Computed values

Within RPBE ΔSCF on r2SCAN+rVV10 geometries, a Cl atom (bonded to 3 Ru of the surface; one of 2 alike) of reacted GeCl4 (split into Cl2Ge (on O and Ru) and 2 × Cl (on Ru)) on Ru(0001)-(2×2) with 0.25 ML of O in hcp sites (coverage 0.99 per nm²) (remark: its lab check passed, but had no case like this; other products may be lower) is found to have a binding energy of the Cl 2p3/2 photoemission line (zero at the Fermi level, calibrated using one measured line) of 198.52 eV. the gas-phase dissociation TaCl3(OMe) → TaCl2(OMe) + Cl was studied in B2GP-PLYP-D3(BJ)//ωB97X-D3(BJ) (remark: not checked against measurements), where its bond dissociation energy D_0 equals 4.32 eV. Within r2SCAN+rVV10, the reaction Si-C + CH3OH → Si-OCH3 + H-C of one molecule with one Si-C bond in hydrogenated amorphous silicon carbonitride (SiCN:H) with 39% H (modelled as Si36N22C28H54) (at one 1.96 Å bond picked for a low transition state, with the attacked Si bonded to 1 N and 3 C, and the leaving C to 1 H and 3 Si at angles of 102°, 111° and 121° to the bond, at the transition state) (remark: the glass is a bond-switching model) is found to have a Bader charge on the attacked Si atom of 2.84 e, a Bader effective charge of the departing C atom of -1.88 e, a Bader charge of the molecule-derived O of -1.34 e and a net Bader charge on the transferring H of 0.65 e. P replacing Ti at the (113) twin boundary in C54-phase TiSi2 (one solute atom per 0.72 nm², with a the shortest axis and c the longest) was studied in PBEsol (remark: not checked against measurements; the solute relaxes over 1 Å off that site), where its segregation energy at the most stable site, relative to a substitutional site in bulk TiSi2 (negative = favorable segregation) equals -2.39 eV. The reaction O-Si(SiCl3)Cl2* + H2O → O-Si(SiCl3)Cl(OH)* + HCl (co-reactant's ligand exchange; following O-H* + Si2Cl6 → O-Si(SiCl3)Cl2* + HCl; the grafted Si is bonded to one O of the surface; SiCl3 = trichlorosilyl) on amorphous SiO2 surface with an OH density of 4.1 nm⁻² (1.45 nm² cell) was studied in transition-state theory on ωB97M-V//r2SCAN+rVV10 with a CCSD(T) cluster correction (remark: r2SCAN+rVV10 missed its lab check on barriers; a higher saddle may lie on the way; one patch of a glass that a learned potential made), where its log rate (base 10, s⁻¹ per free site) with the gas at 1 Torr as the initial state, at 100 °C equals -3.0, its log rate (base 10, s⁻¹ per free site) with the gas at 1 Torr as the initial state, at 200 °C equals -2.2, its log rate (base 10, s⁻¹ per free site) with the gas at 1 Torr as the initial state, at 300 °C equals -1.7, its log rate (base 10, s⁻¹ per free site) with the gas at 1 Torr as the initial state, at 400 °C equals -1.3, its log10[k(100 °C)/s⁻¹], starting from the adsorbed state equals 1.8 and its log10[k(200 °C)/s⁻¹], starting from the adsorbed state equals 3.7. the N_O defect in a-Ga-Zn-O (Ga/Zn = 1/1) (at an O site originally bonded to Ga at 1.92 Å, Ga at 1.96 Å, Zn at 2.00 Å, Zn at 2.21 Å) was studied in HISS (remark: a learned potential made the glass; not checked against measurements, and a related check on crystals missed; a single hole may be bound too weakly; one site in one model), where its E_CBM - E(0/1+) equals 2.43 eV, its E_CBM - E(1−/0) equals 2.11 eV, its E(0/1+) - E_VBM equals 1.43 eV and its E(1−/0) - E_VBM equals 1.76 eV. Within PBEsol on r2SCAN+rVV10 geometries, an unsupported (101) nanosheet comprising 6 cationic layers of t-HfO2 (P42/nmc) (indexed on a 3.6 × 3.6 × 5.2 Å cell, bare, doped with 2 N for O and 1 O vacancy per 45 Å² cell, dopants in the outermost cation layer) (remark: not checked against measurements; the doped film is only metastable) is found to have a reaction energy for N doping by NH3 with H2O given off of 2.385 eV per N and a change in vacuum-level discontinuity on dopant incorporation (surface near the dopants minus remote surface) of 0.26 eV. Within r2SCAN, In2PdCa in Cmcm (axes a < c < b) is found to have an a-axis lattice constant of 4.475 Å, a lattice constant b of 10.411 Å and a unit cell dimension c of 7.807 Å. In the lab, In2PdCa (Cmcm) shows a = 4.444, b = 10.38, c = 7.813 Å (single crystal, single-crystal X-ray diffraction, on the paper's own axes). the surface step CH3CH2OH* + I* → CH3CH2O* + HI* on the (111) face of copper was studied in RPBE//rev-vdW-DF2 (remark: only an estimate, as no saddle converged), where its activation energy E_a (reference: reactants adsorbed separately) equals 1.81 eV. Within transition-state theory on rev-vdW-DF2//r2SCAN+rVV10, the reaction O-H* + Ru(dmpd)2 → O-Ru(dmpd)* + Hdmpd (Ru(dmpd)2 = bis(2,4-dimethylpentadienyl)ruthenium) on hydroxylated monoclinic ZrO2(-111), with 4.5 bridging OH per nm² (1.33 nm² cell, gas at 10 Pa) (remark: this method missed its lab check on sticking probabilities; an upper limit) is found to have a log10 of the net rate per site in s⁻¹ at 150 °C, ignoring competing reactions of -7.3, a log10 of the net rate per site in s⁻¹ at 250 °C, ignoring competing reactions of -6.2, a log10 of the net rate per site in s⁻¹ at 350 °C, ignoring competing reactions of -5.5 and a log10 of the net rate per site in s⁻¹ at 450 °C, ignoring competing reactions of -4.9. Within ωB97M-V//ωB97X-D3(BJ), gaseous Rh(PF3) (name: (trifluorophosphine)rhodium) is found to have a ΔE_relax (cation, neutral geometry → cation geometry) of -0.40 eV and an anion energy change on optimisation from the neutral molecule's geometry of -0.28 eV. Within B3LYP-D4/C-PCM, the oxidation of the Si–Ge bond in Si(OSiH3)2(GeH3)-GeH3 (a cluster model of SiGe beneath its native oxide) by HO2⁻ in aqueous solution (3 further explicit waters, etchant at 1 mol/L, multistep oxidation) (remark: this method missed its lab check; rough, as its top isn't a saddle; ωB97M-V's barriers for Ge and SiGe are far above those from measured etch rates) is found to have a rise in G at 25 °C evaluated between the same two points as the ωB97M-V barrier of 33.1 kJ/mol. the gas-phase reaction BiI2 → BiI + I was studied in a collision-limit estimate on ωB97M(2)//PBE0-D3(BJ) (remark: not checked against measurements; spin-orbit coupling is treated only roughly), where its log10 k_∞ (s⁻¹), upper bound, 200 °C equals -2.3, its log10 k_∞ (s⁻¹), upper bound, 300 °C equals 0.7 and its log10 k_∞ (s⁻¹), upper bound, 400 °C equals 2.9. Within HSE06//r2SCAN+rVV10, initially unpassivated InP(110) with chlorine adsorbed to an areal density of 10.9 atoms/nm² (1.47 nm² cell) (remark: a rebuilt layer, which a real surface needn't reach; r2SCAN+rVV10 missed its lab check on level shifts) is found to have an E_v of the slab's upper half relative to E_vac of -6.62 eV and an E_LUMO − E_vac for the upper half of the slab of -4.43 eV. An O atom (bonded to 1 In, 1 Ga and 1 Zn at 1.85 to 2.19 Å) in amorphous In-Ga-Zn-O (In:Ga:Zn = 2:1:1) (defect-free, quenched sample 3) was studied in HSE06 on r2SCAN geometries (remark: such values missed their lab check; a learned potential made the glass), where its ¹⁷O C_Q equals 3.65 MHz. intermediate 1 in the scission of the Sn-O bond of SnO2 (cluster model Sn(OH)3-OSn(OH)3) by HF in an aqueous medium (no further explicit waters, etchant at 1 mol/L, a path on which the metal first binds the new group; at this point: with the bond whole and a new group other than water on the metal) was studied in B3LYP-D4/C-PCM, where its d(Sn–O) for the bond to the leaving group equals 1.983 Å, its new Sn–F bond length equals 2.010 Å and its angle θ between the newly formed bond and the bond to the leaving group (LG) equals 92 degrees. Within rev-vdW-DF2, CH3N(ads) on RuAl(100) with Al termination is found to have a closest N(ads)–Al(surf) contact of 1.89 Å, a maximum C-H bond length within the adsorbate of 1.12 Å and a d(C–N) in the adsorbate of 1.45 Å. An O atom (bonded to 2 In and 1 Ga at 1.88 to 2.24 Å) in amorphous In-Ga-Zn-O (In:Ga:Zn = 3:2:1) (defect-free, quenched sample 1) was studied in HSE06 on r2SCAN geometries (remark: such values missed their lab check; a learned potential made the glass), where its ¹⁷O C_Q equals 5.57 MHz. the hcp Ru(0001) / Al3-terminated C15 Al2La(111) junction (listed from the bottom up, matched at 13:3 surface cells, strained by up to 1.1%, each crystal's close-packed rows turned from the last one's by 16°) was studied in r2SCAN (remark: an idealized interface), where its lower ruthenium net Bader charge per unit area equals -9.9 e/nm² and its upper-Al2La net Bader charge per unit area equals 9.9 e/nm². Within PBEsol on HSE06 geometries, the model's 2 O atoms bonded to two Zn and one Si in the amorphous SiO2 in a stack of simulation model 2 of a non-crystalline SiO2 layer over non-crystalline InGaZnO4 (remark: atoms' shifts narrowly missed their lab check; one small model of the interface; includes this model's interface dipole) is found to have a mean initial-state O 1s binding energy shift relative to the average in the amorphous InGaZnO4 interior of 0.14 eV, an initial-state O 1s XPS shift (minimum, referenced to the average peak position inside the amorphous InGaZnO4 film) of -0.33 eV and a max initial-state ΔE_B(O 1s) relative to the average E_B inside the amorphous InGaZnO4 of 0.60 eV. charge-compensated Er-doped tetragonal HfO2 (P42/nmc) with Er on 6.25% of cation sites and vacancies on 1.56% of O sites (clamped to the polar phase's (001) plane at -2% biaxial strain, in its own lowest orientation, one quasi-random Hf30Er2O63 cell) was studied in PBEsol (remark: the same calculation in r2SCAN+rVV10 missed its lab check), where its average clamped static dielectric constant equals 41.1, its ε_⊥ at constant strain (4-fold axis in-plane) equals 51.5, its lowest principal static dielectric constant at constant strain equals 21.2, its intermediate principal clamped static permittivity ε^S equals 43.5 and its largest eigenvalue of the static dielectric tensor at fixed strain equals 58.6. Within rev-vdW-DF2, the reaction CH3CH(CH2)NCHCNC(CH2)CH2* + O* → CH3CH(CH)NCHCNC(CH2)CH2* + OH* on Ni(111) is found to have a breaking C-H bond distance at the TS of 1.44 Å, a r(H···O) of the newly forming bond in the transition structure of 1.28 Å, a magnitude of the TS imaginary frequency with the slab atoms held fixed of 1564 1/cm, a Bader charge on the adsorbate in the transition state (net) of -1.89 e and a ZPE correction to the forward barrier of -0.14 eV. Within ωB97X-D3(BJ), gaseous SnEtCl3⁺ (doublet, cation of: trichloro(ethyl)tin) is found to have a Sn–C interatomic distance (central atom to ligand) of 2.413 Å, a Sn–Cl interatomic distance (central atom to ligand) of 2.245 Å, a minimum bond angle θ(C–Sn–Cl) of 100 degrees, a maximum C–Sn–Cl valence angle of 101 degrees and a bond angle ∠(Cl–Sn–Cl) of 117 degrees. N on Se's site next to interstitial H in 2H-WSe2 in P63/mmc (2H polytype, at the measured lattice, charge 0, C3v symmetry, atom: the defect's N, with 1 H and 3 W as neighbours) was studied in r2SCAN, where its Einstein wavenumber ν̃_E in the stiffest direction with the remaining atoms held fixed equals 1064 1/cm, its single-atom vibrational frequency along the axis of intermediate stiffness with all other atoms frozen equals 574 1/cm and its lowest vibrational wavenumber from the single-atom partial Hessian (all other atoms frozen) equals 570 1/cm.